Computed values

Ta3Pd2 (I4/mmm), fixed V3Pd2 cell
functional: revTPSS
calculated band gap: 0.00 eV

MgZn2Se2Te (Cmc21)
functional: DFT-HSE06
calculated band gap: 2.06 eV

Sr2SeF2 (I4/mmm), fixed Ba2SeF2 cell
functional: DFT-r2SCAN
calculated band gap: 2.60 eV

Ca4PTe2Cl (I4/mmm)
functional: r²SCAN50
calculated band gap: 4.81 eV

La6Sb2Bi3As (C2)
functional: r²SCAN+SOC
calculated band gap: 0.00 eV

Hf2PbC MAX phase, under biaxial strain of +1.5% in the (0001) plane, other dimensions fixed
functional: DFT-HSE06
calculated band gap: 0.00 eV

LiTiNO (P-6m2), fixed LiHfNO cell
functional: rMS-RPBEl
calculated band gap: 0.69 eV

CdB2PbO6 (R-3)
functional: GAM
calculated band gap: 1.53 eV

LiBrF4 (I-4)
functional: RS-DDH
calculated band gap: 7.67 eV

TiMo2Pt (P42/mmc)
functional: DFT-HSE06
calculated band gap: 0.00 eV

TaAu4 (I4/mmm)
functional: HISS
calculated band gap: 0.00 eV

Cr3Si-type Mo3Sn
functional: LDA (VWN)
calculated band gap: 0.00 eV

Sr2LuWO6 (C2/m), [100]–[010] shear strain: +4.5%
functional: AM05
calculated band gap: 0.00 eV

Ba2Rh (P-3m1)
functional: HISS+SOC
calculated band gap: 0.00 eV

RuAgZn2 (Fm-3m)
functional: WC
calculated band gap: 0.00 eV

Zr2SnS6 (C2/m)
functional: HSEsol+SOC
calculated band gap: 1.37 eV

Cs3Ta2BiO9 (P-3m1)
functional: HSE12
calculated band gap: 2.33 eV

ordered PbSe0.25Te0.75 (Cmmm)
functional: GW (G₀W₀@r²SCAN)
calculated band gap: 0.80 eV

Be4IrAl (F-43m)
functional: DFT-HSE06
calculated band gap: 1.18 eV

VWSb4 (Cm)
functional: DFT-HSE06
calculated band gap: 0.00 eV

GaAl4N2As3 (R3m)
functional: rev-vdW-DF2
calculated band gap: 0.00 eV

ordered Mg0.25Zn0.75S0.5Se0.5 (Amm2)
functional: WC
calculated band gap: 1.60 eV

VNi2Si2 (P4/mbm)
functional: DFT-HSE06
calculated band gap: 0.00 eV

LiCa2AsO (P4/mmm), on the lattice of LiCa2PO
functional: DFT-HSE06
calculated band gap: 0.95 eV

VW2N3 (R32)
functional: DFT-HSE06
calculated band gap: 0.00 eV

BaMgCO3F2 (P63/m)
functional: DFT-HSE06
calculated band gap: 7.78 eV

ordered In0.25Ga0.5Al0.25As (R3m)
functional: vdW-DF
calculated band gap: 0.00 eV

InGaZnO4 (R3m), [0001]–[11-20] shear strain: +3%
functional: DFT-HSE06
calculated band gap: 2.94 eV
experiment: unstrained InGaZnO4 (R-3m): band gap 3.27 eV (powder, optical gap)

ordered Mg0.8Hg0.2Se0.4Te0.6 (Imm2)
functional: HSEsol
calculated band gap: 1.95 eV

BeCd4Se5 (I-4)
functional: DFT-PBEsol
calculated band gap: 0.95 eV

BaTiAs2O8 (P-3m1)
functional: DFT-PBEsol
calculated band gap: 2.44 eV

Li2Pb2S3 (C2/m)
functional: LC-ωPBE
calculated band gap: 5.57 eV